DFT results

According to r2SCAN meta-GGA, rhombohedral Nb2VC2 [No. 166] has a magnetic moment of 0.00 μ_B/atom. At the r2SCAN meta-GGA level, Si3As4 [P-43m] shows a magnetic moment of 0.00 μ_B/atom. At the diffusion Monte Carlo on cohesion (with LDA's fixed nodes, against r2SCAN) level, KClO2 [Cmcm] shows a DMC correction to the cohesive energy of -0.15 eV/atom. According to r2SCAN meta-GGA, monoclinic AgRhS2 [No. 11] has an E_form of -0.47 eV/atom. At the r2SCAN meta-GGA level, monoclinic LiZnBO3 [No. 9] shows a ρ of 3.71 g/cm3, an energy relative to competing phases of 11 meV/atom and a cohesive energy (E_coh) of 5.20 eV/atom. As measured, YPdBi (F-43m) has a band gap of 0.1 eV (4.6 K, scanning tunnelling spectroscopy). At the r2SCAN meta-GGA level, half-Heusler yttrium palladium bismuthide (non-spin-polarized) shows a calculated band gap of 0.18 eV. According to r2SCAN+rVV10, trigonal LiMnAlF6 [No. 163] has an E_form of -3.46 eV/atom. At the r2SCAN+U level, cubic LaCu7O12 [No. 204] shows a V/N of 9.7 Å³/atom. At the r2SCAN meta-GGA level, monoclinic gallium vanadate(120) [No. 13] shows a surface energy per unit area of 0.90 J/m2. According to r2SCAN meta-GGA, GaTi3N2 [P63/mmc] has a ρ of 5.68 g/cm3, an energy relative to competing phases of 21 meV/atom, a cohesive energy (E_coh) of 5.93 eV/atom and a total DOS at the Fermi energy of 0.58 per eV per atom. According to r2SCAN meta-GGA, tetragonal KAg9Al2(101) [No. 141] has an electron work function of 3.49 eV. At the r2SCAN+U level, triclinic CaMn16O32 [No. 1] shows a magnetic moment of 0.00 μ_B/atom. At the r2SCAN meta-GGA level, trigonal Y3Cu2Ga [No. 164] shows a V/N of 21.6 Å³/atom. According to r2SCANh, orthorhombic SrV3O7 [No. 59] has a calculated minimum direct band gap of 3.04 eV, a ρ of 3.95 g/cm3 and an energy relative to competing phases of 0 meV/atom. At the r2SCAN+rVV10 level, monoclinic AgAl(SO4)2 [No. 12] shows a Raman shift of the strongest line above 50 cm⁻¹ of 1037 cm-1, an absolute Raman efficiency of the dominant line at wavenumbers greater than 50 cm⁻¹ of 61.0 10⁻⁹ per cm and steradian, a total Raman efficiency S_tot for shifts above 50 cm⁻¹ without LO lines of 226.2 10⁻⁹ per cm and steradian, a fraction of the total integrated Raman intensity in the strongest peak of 27 % and a highest zone-centre vibrational wavenumber excluding the longitudinal-optical (LO) shift of 1295 cm-1. According to r2SCAN meta-GGA, hexagonal TlSc4S3 [No. 194] has a magnetic moment of 0.00 μ_B/atom. When TaSi2 (P6422) is measured, the formation enthalpy is -28 kcal/mol (approximate value). According to the RPA on formation and cohesion (on r2SCAN's orbitals), C40 tantalum disilicide [No. 181] has a cohesive energy in the random-phase approximation of 6.10 eV/atom and a RPA formation energy of -0.436 eV/atom. At the r2SCAN meta-GGA level, Fe3Pd13 [Amm2] shows an E_form of -0.13 eV/atom. According to r2SCAN meta-GGA, cubic V6GeP [No. 200] has a magnetic moment of 0.00 μ_B/atom. According to the RPA on a second structure type (on r2SCAN's orbitals), tetragonal MgBeTe2 [No. 122] has a relative energy of the α-NaFeO2 structure type in the random-phase approximation of 333 meV/atom and an absolute value of the energy difference ΔE with respect to the α-NaFeO2 structure type in the random-phase approximation of 333 meV/atom. Measurements on Cu2V2O7 (P-1) find a volume of 12.24 Å³/atom (diffraction). According to r2SCAN+U, γ-copper pyrovanadate has a V/N of 12.2 Å³/atom. At the r2SCAN meta-GGA level, orthorhombic Ta3Al2Si4(001) [No. 70] shows an electron work function of 4.02 eV. According to PBEsol+DMFT at 600 K with a fixed double counting, orthorhombic Mn5Ge [No. 65] has a magnetic-ion contribution to the states at the poorer edge of the DMFT gap (0 if there is no gap or a wide band sets it) of 0.00 % and a site-averaged persistent magnetic moment μ_Mn in DMFT of 3.10 μ_B. According to r2SCAN+rVV10, tetragonal CsCdAs [No. 129] has a compression modulus of 26 GPa. At the r2SCAN meta-GGA level, tetragonal Zr2NbH6 [No. 139] shows an E_form of -0.51 eV/atom. According to r2SCAN meta-GGA, Mn2Pd3Sn [C2/m] has a V/N of 15.9 Å³/atom. According to r2SCAN0, monoclinic GeMoO4 [No. 12] has a highest magnetic moment on any atom of 0.67 μ_B and a Js of 0.00 T. At the r2SCAN meta-GGA level, Sc6Co2Ge [Immm] shows an E_form of -0.36 eV/atom. In the lab, Sr3GaN3 (P63/m) shows a density of 4.616 g/cm³ (hexagonal, 235 K, calculated from X-ray cell). According to r2SCAN meta-GGA, hexagonal Sr3GaN3 [No. 176] has a ρ of 4.64 g/cm3, an energy relative to competing phases of -30 meV/atom and a cohesive energy (E_coh) of 4.03 eV/atom. At the r2SCAN meta-GGA level, Co3Ga2 [P4/mmm] shows a compression modulus of 182 GPa. At the r2SCAN+U level, double perovskite LiLa2MoO6 shows a compression modulus of 102 GPa. According to HSE06 hybrid DFT, BaV3O8 [P21/m] has an E_form of -2.69 eV/atom.